Al4Au3MgCa2 [C222, No. 21], In substitutional on Al (site 1 of 3), 1 in 12 / r2SCAN meta-GGA / a 6.104 Å / b lattice parameter 6.098 Å / c-axis length 11.20 Å / doped-site bond distance d_avg, averaged over the 4 nearest neighbours 2.732 Å / volume change per atom 1.483 %
ordered Mg0.4Cd0.6S0.6Se0.4 [Imm2, No. 44] / r2SCAN meta-GGA / a 4.177 Å / b lattice parameter 4.185 Å / c-axis length 29.28 Å
Sn4Ge3Si5 [Pm], Mg substituting for Sn (next to 2 Si and 2 Sn), 1 in 8 / r2SCAN meta-GGA (remark: doubtful: the k-mesh, or the interpolation on it, may be too coarse) / a 7.176 Å / doped-site bond distance d_avg, averaged over the 4 nearest neighbours 2.655 Å / volume change per atom -1.315 %
ordered Sc0.625Al0.375N [P2/m, No. 10] / r2SCAN meta-GGA / a 6.128 Å / b lattice parameter 3.075 Å / c-axis length 8.708 Å
L12 Co3V, Mo substitutional on vanadium, 1 in 8 / r2SCAN meta-GGA / a 3.486 Å / doped-site bond distance d_avg, averaged over the 12 nearest neighbours 2.486 Å / volume change per atom 0.877 %
TiWTa5C7 [R3m, No. 160], Nb substitutional on Ta (site 5 of 5), 20% Nb / r2SCAN meta-GGA / a 3.137 Å / c-axis length 53.68 Å / doped-site bond distance d_avg, averaged over the 6 nearest neighbours 2.241 Å / volume change per atom 0.195 %
Pt4Yb3 [R-3, No. 148] / r2SCAN meta-GGA (remark: doubtful) / a 13.08 Å [experiment: a = 12.888, c = 5.629 Å (diffraction)]
GaLaOSe2 [Pca21, No. 29], Zn substitutional on Ga, 1 in 8 / r2SCAN meta-GGA / a 5.984 Å / b lattice parameter 12.28 Å / c-axis length 5.969 Å / doped-site bond distance d_avg, averaged over the 4 nearest neighbours 2.442 Å / volume change per atom -0.559 %
Zn2Cd3MgO6 [R3, No. 146], Ca substitutional on Mg, 1 in 4 / r2SCAN meta-GGA / a 5.904 Å / c-axis length 16.88 Å / doped-site bond distance d_avg, averaged over the 4 nearest neighbours 2.250 Å / volume change per atom 1.540 %
Cs2CaCd2Te4 [C2/m] / HSE06 hybrid DFT / a 17.59 Å / b lattice parameter 4.662 Å / c-axis length 9.018 Å
SnGe9Si2 [P-4m2, No. 115], Sb substitutional on Sn, 1 in 4 / r2SCAN meta-GGA / a 4.050 Å / c-axis length 17.09 Å / doped-site bond distance d_avg, averaged over the 4 nearest neighbours 2.643 Å / volume change per atom 0.574 %
ordered Cd0.5Hg0.25Zn0.25S [P-4m2, No. 115], N substitutional on S (next to 2 Cd and 2 Hg), 1 in 16 / r2SCAN meta-GGA / a 4.006 Å / c-axis length 11.64 Å / doped-site bond distance d_avg, averaged over the 4 nearest neighbours 2.188 Å / volume change per atom -2.913 %
ε1-Cu3Ge [Pmmn] / r2SCAN meta-GGA / a 4.171 Å / b lattice parameter 5.243 Å / c-axis length 4.530 Å / theoretical density 8.825 g/cc / average nearest-neighbor distance 2.567 Å / average distance from Ge to its 12 nearest neighbors 2.598 Å [experiment: a = 4.2 Å (on the paper's own axes)]
RuTi12Si23 [P2, No. 3] / r2SCAN meta-GGA / a 8.326 Å / b lattice parameter 8.206 Å / c-axis length 8.413 Å
4H-Ge [P63/mmc], Be substituting for Ge (site 2 of 2), 1 in 32 / r2SCAN meta-GGA / a 3.970 Å / c-axis length 13.15 Å / doped-site bond distance d_avg, averaged over the 4 nearest neighbours 2.272 Å / volume change per atom -1.576 %
InRu3Sc2 [Cmmm, No. 65] / r2SCAN meta-GGA / a 4.444 Å / b lattice parameter 13.52 Å / c-axis length 3.258 Å / theoretical density 8.620 g/cc / average nearest-neighbor distance 2.755 Å / shortest interatomic contact 2.755 Å
Sr6AgCu [P-31c] / r2SCAN meta-GGA / a 7.646 Å / c-axis length 14.55 Å
ordered InSe0.5S0.5 [P63mc, No. 186] / r2SCAN+D3(BJ) / a 3.949 Å / c-axis length 33.16 Å / theoretical density 5.053 g/cc / average nearest-neighbor distance 2.582 Å / average spacing between neighboring layers 8.291 Å
Bi2Se3 (bismuth(III) selenide) [C2/m, No. 12] / HSE06+D3 / a 7.159 Å / b lattice parameter 4.135 Å / c-axis length 10.14 Å / theoretical density 7.459 g/cc / average nearest-neighbor distance 2.885 Å / average distance from Bi to its 6 nearest neighbors 2.954 Å [experiment: Bi2Se3 (R-3m): density 7.51 g/cm³ (298 K)]
AuPdZr4 [P4/mmm, No. 123] / r2SCAN meta-GGA / a 3.308 Å / c-axis length 11.28 Å / theoretical density 8.987 g/cc / average nearest-neighbor distance 2.943 Å / average distance from Zr to its 13 nearest neighbors 3.159 Å
ilmenite-type zinc metastannate [R-3, No. 148], W substitutional on Zn, 1 in 8 / r2SCAN meta-GGA / a 5.338 Å / c-axis length 14.22 Å / doped-site bond distance d_avg, averaged over the 6 nearest neighbours 2.045 Å / volume change per atom 2.667 %
Ni2NdP2 [I4/mmm, No. 139], Ca substitutional on Nd, 1 in 5 / GGA-PBEsol / a 3.863 Å / c-axis length 9.426 Å / doped-site bond distance d_avg, averaged over the 16 nearest neighbours 3.006 Å / volume change per atom -0.380 %
BaSrIrAl [Cm] / GGA-PBEsol / a 7.451 Å / b lattice parameter 4.304 Å / c-axis length 8.736 Å / theoretical density 5.492 g/cc / average nearest-neighbor distance 2.877 Å / average distance from Al to its 3 nearest neighbors 2.485 Å
Ir8BaP4 [P-1, No. 2], Te substitutional on P, 1 in 8 / r2SCAN meta-GGA / a 3.989 Å / b lattice parameter 7.737 Å / c-axis length 7.634 Å / doped-site bond distance d_avg, averaged over the 5 nearest neighbours 2.541 Å / volume change per atom 2.859 %